DFT results

When α-oxygen (O) (pressurized to 4.5 GPa) is calculated with HSE06+D3(BJ), the lowest zone-center optical phonon frequency (negative if imaginary) is 179.2 cm⁻¹.

We ran r2SCAN+rVV10 on ScSb3Se6 [R3m, no. 160] and found that its calculated band gap is 0.6 eV.

When Rb2PdF6 [P-3m1, no. 164] is calculated with PBEsol, the Hill-averaged shear modulus GH is 10.75 GPa, the Hill-averaged Young's modulus is 27.91 GPa, the elastic tensor component C11 is 49.41 GPa, the elastic tensor component C12 is 17.72 GPa and the elastic tensor component C13 is 12.47 GPa.

When ordered Mg0.875Hg0.125O [Cmmm, no. 65] is calculated with r2SCAN, the mean atomic volume is 10 Å3/atom.

When Ti2TaSn [Cmcm, no. 63] is calculated with PET-OMat-S (machine-learned potential), the lowest zone-center optical phonon frequency (negative if imaginary) is 92.15 cm⁻¹.

We ran PBEsol on In3GaSbAs3 [Amm2, no. 38] and found that its lowest zone-center optical phonon frequency (negative if imaginary) is 38.99 cm⁻¹.

When In3Te4 [R-3m] is calculated with LDA, the mean atomic volume is 30 Å3/atom.

Measurements on unstrained Ba2Bi3 (Immm) find a volume of 38.43 Å³/atom (293 K, diffraction). We ran r2SCAN+D3(BJ) on Ba2Bi3 [Immm] (+1% biaxial strain in the (001) plane) and found that its mean atomic volume is 39 Å3/atom.

We ran PBEsol on BaCrNiAs2 [I-4m2, no. 119] (+3.6% (100) biaxial strain) and found that its magnetic moment is 0.4 Bohr magnetons per atom.

We ran r2SCAN on TiCu3In4 [P4/mmm] and found that its average DOS within approximately ±0.2 eV of the Fermi level is 0.497 states/eV per atom.

When MgTlO6I [P312, no. 149] (pressurized to 8 GPa) is calculated with M08-SO, the calculated smallest valence-to-conduction band gap at the same k-point is 5.872 eV.

When BaSrCaWO6 [Cm, no. 8] is calculated with PBEsol, the maximum phonon frequency at Γ (simulation cell) is 809.5 cm⁻¹.

When NbC [Cmcm, no. 63] is calculated with HSE06, the lowest zone-center optical phonon frequency (negative if imaginary) is 203.0 cm⁻¹.

When Mg2Pd3Sb [P-3m1, no. 164] is calculated with HSE06 (remark: without LO-TO splitting), the maximum zone-center phonon frequency (no LO-TO splitting) is 256 cm⁻¹.

We ran HSE06 on ZnPbAs2 [I-42d, no. 122] (pressurized to 2 GPa) and found that its calculated band gap is 0.0 eV.

We ran mBEEF on TaNbCu3Al3 [P4mm, no. 99] ((001) in-plane biaxial strain of +3%, no out-of-plane cell relaxation) and found that its calculated band gap is 0.0 eV.

When RbNaIn2Br4 [P2/m, no. 10] is calculated with r2SCAN, the mean atomic volume is 36 Å3/atom.

We ran HSE06 on BaGa3Si [I4mm, no. 107] and found that its average DOS within approximately ±0.2 eV of the Fermi level is 0.161 states/eV per atom.

When Ag4Ni [C2/m] is calculated with PBEsol+DMFT, the calculated band gap is 0.0 eV.

We ran PBEsol on HfPtPdCu [I-4m2, no. 119] (+1.6% (001) biaxial strain) (remark: without LO-TO splitting) and found that its maximum zone-center phonon frequency (no LO-TO splitting) is 176 cm⁻¹.

When NaAg4Cl5 [I4/mmm, no. 139] is calculated with DSH+SOC, the calculated smallest valence-to-conduction band gap at the same k-point is 5.319 eV.

We ran PBEsol on Cs5RbAu4I2 [C2/m, no. 12] and found that its heat of formation is -0.6 eV/atom.

We ran HSE06 on BaCaOSe [P6_3mc, no. 186] (using the BaCaOS cell parameters) and found that its lowest zone-center optical phonon frequency (negative if imaginary) is 50.69 cm⁻¹.

When MoCr7 [I4/mmm, no. 139] (-1% (001) biaxial strain) is calculated with SCAN+rVV10, the average DOS within approximately ±0.2 eV of the Fermi level is 0.602 states/eV per atom, the total energy per atom referenced to zero strain is 4.498 meV/atom and the ⟨σ∥⟩ (tension positive) is -6.221 GPa.